formula; space group; system; theory; remark; result; observed
lithium tartrate (C4H4Li2O6); Cc; -; r2SCAN+rVV10; -; volume 8.9 Å³/atom; volume = 9.27 Å³/atom (120 K, diffraction)
Sr2CaRhO6; P2_1/c; -; r2SCAN; -; "vibrational free energy (50 K) 57 meV/atom; vibrational free energy (100 K) 55 meV/atom; vibrational free energy (200 K) 43 meV/atom; vibrational free energy (298 K) 24 meV/atom; vibrational free energy (600 K) -74 meV/atom; vibrational free energy (1000 K) -260 meV/atom"; -
Bi2ZnZrO6; R3; holes; HSE06 + SOC; -; "Seebeck coefficient at 900 K (doping 1e+18 per cm³) 854 μV/K; Seebeck coefficient at 900 K (doping 1e+19 per cm³) 656 μV/K; Seebeck coefficient at 900 K (doping 1e+20 per cm³) 458 μV/K; Seebeck coefficient at 900 K (doping 1e+21 per cm³) 258 μV/K"; -
Ba4RhAuZn2; P-6m2; -; r2SCAN; -; phonon-limited resistivity at 300 K 71.0 μΩ cm; -
uranyl difluoride (UO2F2); R-3m; holes; HSE06 + SOC; -; "Seebeck coefficient at 600 K (doping 1e+18 per cm³) 755 μV/K; Seebeck coefficient at 600 K (doping 1e+19 per cm³) 556 μV/K; Seebeck coefficient at 600 K (doping 1e+20 per cm³) 359 μV/K; Seebeck coefficient at 600 K (doping 1e+21 per cm³) 174 μV/K"; -
YMg3P3; P6_3/mmc; -; HSE06; -; "electronic permittivity 7.84; refractive index 2.80; birefringence 0.054; reflectance below the gap 0.224; electronic polarisability 25.8 Å³ per formula unit"; -
MnGa2MoO6; C2/c; evaluated at temperature T = 600 K; r2SCAN+U; -; "frequency below which heat is carried (50%) 64 cm-1; frequency below which heat is carried (90%) 171 cm-1"; -
Ba2MgBi2; Ibam; -; r2SCAN + SOC; The undoped crystal's own electrons and holes change the coefficient by 10 μV/K or more up to 10¹⁸ per cm³ at 600 K and up to 10¹⁹ at 900 K, and the second set's often at heavier doping and lower temperature too. Those values hang on the gap, and on giving electrons and holes the same relaxation time. r2SCAN usually makes a gap too narrow. HSE06 gives these bands a gap of 0.51 eV; "undoped Seebeck coefficient (c, 300 K) 4 μV/K; undoped Seebeck coefficient (c, 600 K) 69 μV/K; undoped Seebeck coefficient (c, 900 K) 99 μV/K"; -
ZrCuSi; Pnma; -; r2SCAN; -; "rms displacement along one axis at 0 K (Zr) 0.034 Å; rms displacement along one axis at 0 K (Cu) 0.042 Å; rms displacement along one axis at 0 K (Si) 0.046 Å"; -
MoO(P2O7); C2/m; evaluated at temperature T = 300 K; r2SCAN+rVV10; -; "lattice thermal conductivity within one 100 nm grain (a) 1.0 W/(m K); lattice thermal conductivity within one 100 nm grain (b) 6.3 W/(m K); lattice thermal conductivity within one 100 nm grain (c) 4.5 W/(m K)"; -
MnPdGe; P-62m; -; r2SCAN; -; "vibrational free energy (50 K) 26 meV/atom; vibrational free energy (100 K) 22 meV/atom; vibrational free energy (200 K) -1 meV/atom; vibrational free energy (298 K) -34 meV/atom; vibrational free energy (600 K) -179 meV/atom; vibrational free energy (1000 K) -432 meV/atom"; -
phosgenite (lead chlorocarbonate); -; -; r2SCAN; -; "rms displacement at 298 K (Pb, c) 0.122 Å; rms displacement at 298 K (Pb, perpendicular to c) 0.154 Å; rms displacement at 298 K (C, c) 0.100 Å; rms displacement at 298 K (C, perpendicular to c) 0.108 Å; rms displacement at 298 K (O, c) 0.112 Å; rms displacement at 298 K (O, perpendicular to c) 0.138 Å"; -
ZnMnIrO6; P-31c; -; r2SCAN+U; without LO-TO splitting; top optical phonon 712 cm-1; -
Na8SnSi6O18; R-3m; holes; HSE06 + SOC; The holes are so heavy that they may hop rather than move in bands, which the calculation assumes; "highest power factor over relaxation time (300 K) 11 ×10¹⁰ W/(m K² s); highest power factor over relaxation time (600 K) 12 ×10¹⁰ W/(m K² s); highest power factor over relaxation time (900 K) 11 ×10¹⁰ W/(m K² s)"; -
Sr2CuO2Cl2; I4/mmm; at 300 K; r2SCAN; -; "frequency below which heat is carried in 100 nm grains (50%) 94 cm-1; frequency below which heat is carried in 100 nm grains (90%) 266 cm-1"; -
Hg2SnSe4; I-4; evaluated at temperature T = 300 K; r2SCAN+rVV10; -; "median free path (heat carriers) 42 nm; median speed (heat carriers) 1.4 km/s; median lifetime (heat carriers) 29 ps"; -
Cu3AsSe2S2; C2; -; r2SCAN; -; "mean on site force constant (Cu) 71 N/m; mean on site force constant (As) 170 N/m; mean on site force constant (Se) 119 N/m; mean on site force constant (S) 130 N/m"; -
ZnSnSbAs; I2_12_12_1; -; r2SCAN+rVV10; -; "mean phonon frequency (Zn) 143 cm-1; mean phonon frequency (Sn) 131 cm-1; mean phonon frequency (Sb) 127 cm-1; mean phonon frequency (As) 165 cm-1"; -
Mn2CrSe6; C2/m; evaluated at temperature T = 600 K; r2SCAN+rVV10; -; "frequency below which heat is carried in 100 nm grains (50%) 62 cm-1; frequency below which heat is carried in 100 nm grains (90%) 108 cm-1"; -
Ba6O5F; C2/m; -; r2SCAN; without LO-TO splitting; top optical phonon 332 cm-1; -
BaAg2SnTeSe3; P1; -; r2SCAN+rVV10 and r2SCAN; -; "strongest infrared line 234 cm-1; strongest infrared line's intensity 144 km/mol; total infrared intensity 1035 km/mol; highest polar longitudinal frequency 245 cm-1"; -
NaSmSe2; R-3m; holes; r2SCAN + SOC; -; "Seebeck coefficient at 600 K (doping 1e+18 per cm³) 645 μV/K; Seebeck coefficient at 600 K (doping 1e+19 per cm³) 448 μV/K; Seebeck coefficient at 600 K (doping 1e+20 per cm³) 258 μV/K; Seebeck coefficient at 600 K (doping 1e+21 per cm³) 94 μV/K"; -
CaAlH5; P21/c; at 300 K; r2SCAN; -; "lattice thermal conductivity within one 100 nm grain (a) 3.8 W/(m K); lattice thermal conductivity within one 100 nm grain (b) 3.7 W/(m K); lattice thermal conductivity within one 100 nm grain (c) 4.5 W/(m K)"; -
CoMn2TiO6; R3; -; r2SCAN+U; without LO-TO splitting; top optical phonon 668 cm-1; -